DFT results

| crystal | space group | case | expt. | functional | atomic volume [Å3/atom] |
|---|---|---|---|---|---|
| Hf$_{2}$NbSe$_{6}$ | No. 148 | - | - | r2SCAN+D3(BJ) | 23.9 |
| TaNb$_{3}$Au$_{2}$ | No. 38 | - | - | r2SCAN | 17.6 |
| Sn2PbS2I2 | C2/m | - | - | r2SCAN | 35.8 |
| TiAuIn | No. 216 | - | - | r2SCAN | 20.7 |
| LaNiGa$_{5}$ | No. 123 | - | - | GAM | 19.2 |
| Ba$_{2}$RuRhGe$_{2}$ | No. 115 | - | - | SCAN+rVV10 | 25.8 |
| InGaAsSb | No. 99 | - | - | PBEsol | 25.2 |
| PbMg$_{4}$SeTe$_{4}$ | No. 139 | 2 GPa | - | HSE06 | 25.8 |
| MgAlSiN$_{3}$ | No. 4 | - | - | r2SCAN+rVV10 | 10.5 |
| Sn4SSeTe2 | Pmm2 | - | - | r2SCAN | 29.6 |
| Ni$_{2}$CuAl$_{3}$ | No. 65 | - | - | r2SCAN | 12.1 |
| Ge$_{2}$Si$_{3}$C$_{2}$ | No. 160 | - | - | GFN1-xTB (tight binding) | 16.4 |
| Pd$_{3}$FeCu$_{2}$ | No. 123 | - | - | PBEsol | 13.2 |
| CuH$_{4}$WNS$_{4}$ | No. 82 | - | - | MACE-MPA-0+D3(BJ) (machine-learned potential) | 16.0 |
| spinel magnesium gallate | - | - | - | PET-OMat-S (machine-learned potential) | 10.8 |
| Ca$_{3}$BBiO$_{3}$ | No. 194 | - | - | MACE-MPA-0+D3(BJ) (machine-learned potential) | 18.1 |
| In3Al2P2As3 | Imm2 | - | - | HSE06 | 25.0 |
| GaAl$_{3}$N$_{4}$ | No. 38 | +1% uniaxial strain parallel to [100] | - | PET-MAD-S 1.6+D3(BJ) (machine-learned potential) | 10.6 |
| Nb$_{3}$B$_{4}$ | No. 71 | - | volume = 10.97 Å³/atom (diffraction) | PBEsol | 10.3 |
| Nb$_{4}$SiC$_{2}$Sb | No. 187 | - | - | SevenNet-l3i5 (machine-learned potential) | 15.2 |
| Mg6Si2N | Fm-3m | - | - | r2SCAN-L | 16.5 |
| cubic Al1 Cl6 Li1 Tl2 | Fm$\bar{3}$m | - | - | HSE06 | 23.9 |
| germania (GeO$_{2}$) | No. 46 | -1% uniaxial strain parallel to [100] | unstrained GeO2 (P42/mnm): volume = 9.21 Å³/atom (diffraction) | r2SCAN | 19.3 |
| ZnCN2 | I-42d | - | volume = 13.16 Å³/atom (293 K, diffraction) | r2SCAN | 13.1 |
| niobium indium carbide MAX phase | - | - | - | LDA | 15.1 |
| SrCdIn$_{2}$Sn | No. 107 | - | - | r2SCAN | 28.9 |
| scheelite strontium tungstate | No. 88 | +0.8% uniaxial strain parallel to [110] | - | PET-MAD-S 1.6 (machine-learned potential) | 14.7 |
| mohite (dicopper tin trisulfide) | - | - | volume = 20.11 Å³/atom (diffraction) | r2SCAN | 20.0 |
| KHgF | P4/nmm | - | - | PET-MAD-S 1.6 (machine-learned potential) | 24.2 |
| rhombohedral tricalcium silicate | - | +0.5% uniaxial strain parallel to [0001] | unstrained Ca3SiO5 (R3m): volume = 13.10 Å³/atom (diffraction) | rigid-ion Morse (force field) | 14.0 |
| GeSi7 | Pmm2 | - | - | rSCAN | 20.4 |
| AlTaW4 | Cmmm | - | - | r2SCAN | 16.1 |